How well do first-principles methods describe Sm2Zn17 (R-3m)?

Volume. Calculations give 15.66 Å³/atom with DFT (r2SCAN) and 16.3 Å³/atom with DFT (PBE). Experiment gives 16.31 Å³/atom (diffraction).